K2CdGeSe4 (space group I-42m) by r2SCAN+D3(BJ) => formation energy -0.98 eV per atom
Cu3Ag (space group I4/mmm), at the lattice parameters of Cu3In by TM => density of states within about 0.2 eV of the Fermi level 0.306 states/eV per atom, mean Fermi velocity 10.71 10⁵ m/s
NbTaAl (space group Imma) by DFT (PBEsol) => volume 17.3 Å³ per atom
Ta3Mg (space group P4/mmm) by PET-OMAD-S (machine-learned potential) => lowest optical phonon at the zone centre (negative if imaginary) 108.4 cm⁻¹
TiBiS2 (space group P-6m2) by DFT (PBEsol) => magnetic moment 0.05 μB per atom
MgSn2HgTe4 (space group P2/m) by r2SCAN meta-GGA => density of states within about 0.2 eV of the Fermi level 0.290 states/eV per atom
V2GaC (space group P63/mmc), uniaxial strain ∥ [11-20]: +3.6% by HSE06 hybrid DFT (remark: without LO-TO splitting) => highest zone-center phonon 721 cm⁻¹
Ta3ZrVN5 (space group P3m1) by DFT (PBEsol) => formation energy -1.33 eV per atom
CsRbHOCl (space group P1) by SevenNet-l3i5 (machine-learned potential) => volume 30.0 Å³ per atom
Sb2S2Te (space group R-3m), +0.75% biaxial strain parallel to (0001) by r2SCAN+D3(BJ) => volume 27.0 Å³ per atom
AgZnInS3 (space group Cm) by PET-OMat-S (machine-learned potential) => formation energy -0.55 eV per atom
Hf2MoAg (space group Fm-3m) by DFT (PBEsol) => elastic constant C44 70.41 GPa, Poisson's ratio (Hill average) 0.338, longitudinal speed of sound in a polycrystal 4.292 km/s, transverse speed of sound in a polycrystal 2.123 km/s, elastic Debye temperature 269.9 K
SnGe5C2 (space group R3m), -1.5% biaxial strain in the (0001) plane by PET-OMAD-S (machine-learned potential) => lowest optical phonon at the zone centre (negative if imaginary) 43.54 cm⁻¹
Li2TlGaSe4 (space group I-4) by r2SCAN+D4 (remark: doubtful: it includes the strain energy of another functional's geometry) => formation energy -0.89 eV per atom
Lu2ZrInO (space group P4/mmm) by r2SCAN meta-GGA => density 9.810 g/cm³, mean distance to the nearest neighbour 2.477 Å, lattice constant a 4.552 Å, lattice constant c 4.671 Å, mean distance from the Lu site to its 2 nearest neighbours 2.276 Å
Li2AlBS4 (space group I-4) by r2SCAN meta-GGA => hole mass (harmonic mean over directions) 0.613 m_e
gamma′-tetranickel nitride, +2.4% biaxial strain parallel to (001), zero out-of-plane strain by DFT-LDA => density of states within about 0.2 eV of the Fermi level 1.715 states/eV per atom, spin polarisation near the Fermi level -53.05 %, largest spin moment on one atom 0.650 μB
BaTiP2S8 (space group P-3), +3% biaxial strain parallel to (0001) by vdW-DF-C09 => volume 21.8 Å³ per atom
Ti4C3N (space group Pm-3m) by HSE06 hybrid DFT => volume 9.8 Å³ per atom
Mn2CoAl (space group F-43m), +3% biaxial strain parallel to (110) by r2SCAN+rVV10 (remark: doubtful: the run may have ended in a false, metastable or unconverged electronic or spin state) => largest spin moment on one atom 3.683 μB
AlZr3 (space group Pmm2) by r2SCAN+SOC => volume 21.5 Å³ per atom; vs lab value: AlZr3 (Pm-3m): volume = 21.18 Å³/atom (diffraction)
Ga3BP4 (space group P-4m2) by MACE-MPA-0 (machine-learned potential) => elastic constant C44 57.71 GPa, Poisson's ratio (Hill average) 0.287, Vickers hardness (empirical estimate) 6.585 GPa, longitudinal speed of sound in a polycrystal 6.116 km/s, transverse speed of sound in a polycrystal 3.344 km/s, elastic Debye temperature 421.3 K
CsRbTeSe (space group P3m1) by DFT (PBEsol) => bulk modulus 13 GPa
MnAu2 (space group I4/mmm) by MACE-MPA-0 (machine-learned potential) => volume 17.3 Å³ per atom
NbMo4Pt2Al (space group P-4m2) by DFT (PBEsol) => bulk modulus 252 GPa
Cu2Co2PtNi (space group P4/mmm) by AM05 => density of states within about 0.2 eV of the Fermi level 1.165 states/eV per atom, spin polarisation near the Fermi level -68.56 %, largest spin moment on one atom 1.661 μB
purple plague (AuAl2), -1.5% biaxial strain parallel to (111) by r2SCAN meta-GGA => density of states within about 0.2 eV of the Fermi level 0.289 states/eV per atom, mean Fermi velocity 11.04 10⁵ m/s, energy relative to the unstrained cell 4.789 meV/atom, mean in-plane stress, positive in tension -2.889 GPa
SrCu4In (space group F-43m), at the lattice parameters of CaCu4In by HSE06 hybrid DFT => density of states within about 0.2 eV of the Fermi level 0.332 states/eV per atom
LuPb (space group Cmcm), at the lattice parameters of ScPb by r2SCAN meta-GGA => mean distance to the nearest neighbour 2.969 Å, mean distance from the Lu site to its 9 nearest neighbours 3.204 Å
SnMgSe2 (space group P63mc), +0.8% uniaxial strain along [1-100] by rVV10 => energy relative to the unstrained cell 0.182 meV/atom, uniaxial stress, positive in tension 0.239 GPa
Au2GeSe2Te (space group Imm2) by PET-OMAD-S (machine-learned potential) => bulk modulus 63 GPa
Hf2NbTe6 (space group P-31m) by vdW-DF3-opt2 => formation energy -0.67 eV per atom